First-principles data

With vdW-DF2, we obtain for Co3Sn2S2 in R-3m, No. 166 (under biaxial strain of -1.5% in the (10-10) plane, other dimensions fixed) a net spin moment of 0.14 μB per atom. As measured, unstrained Co3Sn2S2 (shandite, R-3m) has a saturation moment per atom of 0.12 μB (single crystal, 5 K, VSM hysteresis loop with fit). With DFT (PBEsol), we obtain for Pt3TeSe3S2 in Cm, No. 8 (-1.5% (010) biaxial strain) a near-Fermi-level density of states (DOS, window half-width ≈ 0.2 eV) of 0.218 states/eV per atom, an elastic strain energy of 3.689 meV per atom and a mean biaxial stress (tension positive) of -1.806 GPa. Calculations on C2H6Cl2SO in P21, No. 4 with r2SCAN+D3(BJ) yield a lowest ω_opt(Γ) (< 0 if imaginary) of 32.22 cm⁻¹. With r2SCAN meta-GGA, we obtain for B2 calcium oxide (P = 4 GPa) a hole effective mass m_h* harmonically averaged over directions of 0.724 m_0. Calculations on TaMnRu6 in P4/mmm, No. 123 with DFT (PBEsol) yield a mean atomic volume of 13.6 Å³ per atom. With DFT-LDA, we obtain for Ba2IrO4 in I4/mmm, No. 139 (+1.6% (100) biaxial strain) a near-Fermi-level density of states (DOS, window half-width ≈ 0.2 eV) of 0.538 states/eV per atom. Calculations on indium(I) selenide in C2/m, No. 12 with WC (remark: doubtful: it includes the strain energy of another functional's geometry) yield a ΔH_f of -0.32 eV atom⁻¹. Calculations on ordered PbGe0.4Sn0.6 in Imm2, No. 44 (under biaxial strain of +2% in the (010) plane, other dimensions fixed) with r2SCAN meta-GGA yield a near-Fermi-level density of states (DOS, window half-width ≈ 0.2 eV) of 0.215 states/eV per atom, an elastic strain energy of 6.860 meV per atom and a mean biaxial stress (tension positive) of 1.579 GPa. Calculations on LiPt4Ni2Pd2 in Imm2 with HSE06 hybrid DFT yield a mean atomic volume of 14.2 Å³ per atom. With r2SCAN meta-GGA, we obtain for Ta2Sn2S6TeSe in Cm, No. 8 an average first-shell bond length around the Sn site of 2.827 angstrom. Calculations on bismuth disulfide in C2/m, No. 12 (P = 1 GPa) with DFT (PBEsol) yield a mean atomic volume of 22.6 Å³ per atom. With SevenNet-l3i5+D3(BJ) (machine-learned potential), we obtain for geikielite (magnesium titanate) a mean atomic volume of 10.3 Å³ per atom. As measured, it has a volume of 10.26 Å³/atom (diffraction). Calculations on MgPd4Ag4 in I4/mmm, No. 139 (+3% (110) biaxial strain) with LAK yield a computed VBM–CBM gap of 0.00 eV. With rVV10, we obtain for C8H8BrNSe2 in P21 (remark: doubtful) a hole effective mass m_h* harmonically averaged over directions of 4.308 m_0. Calculations on Fr2TeCl6 in Fm-3m, No. 225 with WC yield a hole effective mass m_h* harmonically averaged over directions of 2.946 m_0. With LDA (VWN), we obtain for Hf5Te4 in I4/m (+3% shear strain between [001] and [100]) a computed VBM–CBM gap of 0.00 eV. With HSE06 hybrid DFT, we obtain for BaLaNO in R3m, No. 160 (-2.4% (0001) biaxial strain) a mean atomic volume of 19.1 Å³ per atom. With SevenNet-l3i5 (machine-learned potential), we obtain for HfTiZr2Ni2Si6 in Cm, No. 8 a mean atomic volume of 15.7 Å³ per atom. Calculations on C16H22Se8 in P-1, No. 2 with DFT-LDA (remark: doubtful: it includes the strain energy of another functional's geometry) yield a ΔH_f of 0.08 eV atom⁻¹. With HSE06 hybrid DFT, we obtain for VNi5As in P4/mmm, No. 123 a net spin moment of 0.28 μB per atom. Calculations on Pb2Te2Se in Cmcm, No. 63 with DFT (PBEsol) yield a near-Fermi-level density of states (DOS, window half-width ≈ 0.2 eV) of 0.586 states/eV per atom. Calculations on Y2IrCu3 in R-3m, No. 166 (in the unit cell of Y2IrNi3) with r2SCAN meta-GGA yield a near-Fermi-level density of states (DOS, window half-width ≈ 0.2 eV) of 0.575 states/eV per atom. With DFT (PBEsol), we obtain for Mg2ZnAs2 in Ibam, No. 72 (+3% [001] uniaxial strain) a mean atomic volume of 19.7 Å³ per atom. Calculations on sulfur in P3221, No. 154 (P = 1.5 GPa) with evGW0@r2SCAN yield a computed VBM–CBM gap of 3.73 eV. In experiments on S (Fddd) at ambient pressure, the band gap is 2.6 eV (300 K).